First-principles data

cadmoselite (CdSe), P = 1 GPa | Stillinger-Weber (force field) | cell volume per atom: 27.2 A^3/atom; vs experiment: CdSe (P63mc) at ambient pressure: volume 28.05 Å³/atom (diffraction)